AlInO₃ [R32, No. 155] by DFT-LDA -> average volume per atom 10 Å3/atom
Al₃AuLi₂O₆ [C2/m, No. 12] by GGA-PBE -> average volume per atom 11 Å3/atom
Ni₃Pd₄ [R3̄m, No. 166], +3% (0001) biaxial strain by GGA-PBEsol -> average volume per atom 13 Å3/atom
Ba2FeTaO6 [P4/mmm] by GGA-PBEsol (remark: not the ground state) -> average volume per atom 13 Å3/atom
NiCoSi₂ [Pmm2, No. 25] by GGA-PBEsol -> average volume per atom 11 Å3/atom
AlYLa₂O₆ [P3m1, No. 156] by MACE-MPA-0 (machine-learned potential) -> average volume per atom 14 Å3/atom
SbBN2 [P3m1], at 4 GPa by PET-OMAD-S (machine-learned potential) -> average volume per atom 10 Å3/atom
lanthanum aluminate [I4/mcm, No. 140] by PET-OMat-S (machine-learned potential) -> average volume per atom 11 Å3/atom [experiment: LaAlO3 (Pm-3m): volume 11.08 Å³/atom (diffraction)]
PbSnSe₂ [P4/nmm, No. 129] by DFT-LDA -> average volume per atom 26 Å3/atom
ordered Nb₀.₅Ta₀.₅C [P4/mmm, No. 123] by GGA-PBEsol -> average volume per atom 11 Å3/atom
BaSrGa10 [P6/mmm] by GGA-PBEsol -> average volume per atom 21 Å3/atom
WTiO4 [I-4m2] by DFT-LDA -> average volume per atom 10 Å3/atom
beta-Sn3N4 [P63/m] by DFT-LDA -> average volume per atom 16 Å3/atom
TlYSSe [R3m, No. 160] by MACE-MPA-0 (machine-learned potential) -> average volume per atom 28 Å3/atom
Al₃Ru₃Ti₂ [P4̄m2, No. 115] by PET-OMat-S (machine-learned potential) -> average volume per atom 15 Å3/atom
MgHgAs2O7 [C2] by GGA-PBEsol -> average volume per atom 13 Å3/atom
AlGa2N3 [Cmc21], +1.2% uniaxial strain along [010] by PET-OMat-S+D3(BJ) (machine-learned potential) -> average volume per atom 11 Å3/atom
Co₃Ru [P6̄m2, No. 187] by GGA-PBE -> average volume per atom 12 Å3/atom
NiIrRu₂ [P3m1, No. 156] by PET-OMat-S (machine-learned potential) -> average volume per atom 13 Å3/atom
Al₃PAs₂ [Imm2, No. 44] by GFN1-xTB (tight binding) -> average volume per atom 21 Å3/atom
AlB₄N₄P [R3m, No. 160], -0.75% (0001) biaxial strain by MACE-MPA-0 (machine-learned potential) -> average volume per atom 8 Å3/atom
AlGa₂InSe₆ [R3, No. 146], [0001] axis strained uniaxially by -3% by PET-MAD-S 1.6 (machine-learned potential) -> average volume per atom 22 Å3/atom
ordered Hf₀.₅Zr₀.₅N [C2/m, No. 12], [100] axis strained uniaxially by +3% by GGA-PBE -> average volume per atom 12 Å3/atom
NiPdPtFe [Pmmm, No. 47], -1.2% (100) biaxial strain by GGA-PBEsol -> average volume per atom 13 Å3/atom
wurtzite gallium phosphide, +1% (0001) biaxial strain by PET-OMat-S (machine-learned potential) -> average volume per atom 21 Å3/atom [experiment: unstrained GaP (F-43m): volume 20.24 Å³/atom (diffraction)]
NiPdPtCo [Cmmm, No. 65] by EAM (force field) -> average volume per atom 13 Å3/atom
Zn₂Cd₄S₅Te [P3m1, No. 156] by PET-MAD-S 1.6+D3(BJ) (machine-learned potential) -> average volume per atom 24 Å3/atom
BaMgF2I2 [Cm] by RPBE -> average volume per atom 31 Å3/atom
ZrAl₂SrO₆ [P4/mmm, No. 123], at 2 GPa by PET-MAD-S 1.6+D3(BJ) (machine-learned potential) -> average volume per atom 10 Å3/atom
Cd₃ZnHg₂SSe₅ [P3m1, No. 156] by PET-OMAD-S (machine-learned potential) -> average volume per atom 27 Å3/atom
ordered Sn₀.₂Ge₀.₈Te [Cm, No. 8], +2.4% (001) biaxial strain by GGA-PBE -> average volume per atom 30 Å3/atom
NiCuAl2 [Imm2], +1% uniaxial strain along [001] by PET-MAD-S 1.6 (machine-learned potential) -> average volume per atom 13 Å3/atom